DFT results

## Ge$_{4}$C (R3m, no. 160)
optB88-vdW results
mean atomic volume: 19.7 Å³ per atom

## ordered Mg$_{0.5}$Zn$_{0.5}$GeAs$_{2}$ (Pc, no. 7)
HSE06 results
calculated band gap E$_{g}$: 1.21 eV

## BeZnSn2As4 (I-4)
PBEsol results
mean atomic volume: 23.4 Å³ per atom

## gamma-CuTi (P4/nmm, no. 129), biaxial ε$_{∥}$ = -1.5%, (110) plane
r2SCAN+D3(BJ) results
mean atomic volume: 13.5 Å³ per atom
experimental value: unstrained CuTi (P4/nmm): volume 14.22 Å³/atom (diffraction)

## Ga$_{2}$MgSiSb$_{4}$ (I-42m, no. 121)
MGGAC results
remark: doubtful
average electron effective mass: 0.16 m_e

## Cd2ScPd2 (C2/m)
r2SCAN+SOC results
density of states within about 0.2 eV of the Fermi energy: 0.446 states/eV per atom

## ordered Mg$_{0.4}$Cd$_{0.2}$Zn$_{0.4}$O (R-3m, no. 166)
r2SCAN results
mean atomic volume: 10.2 Å³ per atom

## ordered RhCd$_{0.5}$Hg$_{1.5}$ (Cmmm, no. 65), [010] axis strained uniaxially by -3%
PBEsol results
density of states within about 0.2 eV of the Fermi energy: 0.393 states/eV per atom
energy relative to the unstrained structure: 4.547 meV per atom
applied uniaxial stress (σ > 0 for tension): -2.533 GPa

## ordered TaMoS$_{3.5}$Se$_{0.5}$ (P3m1, no. 156)
rev-vdW-DF2 results
density of states within about 0.4 eV of the Fermi energy: 0.496 states/eV per atom

## Ir$_{3}$Ru$_{2}$NiSc$_{6}$ (C2/m, no. 12), [010] axis strained uniaxially by +3%
CHGNet 0.3.0 (machine-learned potential) results
mean atomic volume: 16.7 Å³ per atom

## Y2Zn3Al (Cm)
LDA results
density of states within about 0.2 eV of the Fermi energy: 0.584 states/eV per atom

## PtSnZr$_{2}$Se$_{8}$ (P3m1, no. 156), biaxial ε$_{∥}$ = +3%, (0001) plane
r2SCAN+D3(BJ) results
wavenumber of the lowest-lying optical phonon at the Brillouin zone centre (negative if imaginary): 16.66 cm⁻¹

## γ-CuTi-type AgTi, [110] axis strained uniaxially by +0.8%
SCAN results
mean atomic volume: 17.0 Å³ per atom
experimental value: unstrained AgTi (P4/mmm): volume 17.17 Å³/atom (diffraction)

## HfSrSb (I4/mmm, no. 139)
PBEsol results
formation enthalpy: -0.63 eV per atom

## AlCuAu$_{2}$ (P4/mmm, no. 123)
PET-OMAD-S (machine-learned potential) results
mean atomic volume: 14.9 Å³ per atom

## ordered AlAs$_{0.4}$Sb$_{0.6}$ (R-3m, no. 166)
LAK results
density of states within about 0.2 eV of the Fermi energy: 0.396 states/eV per atom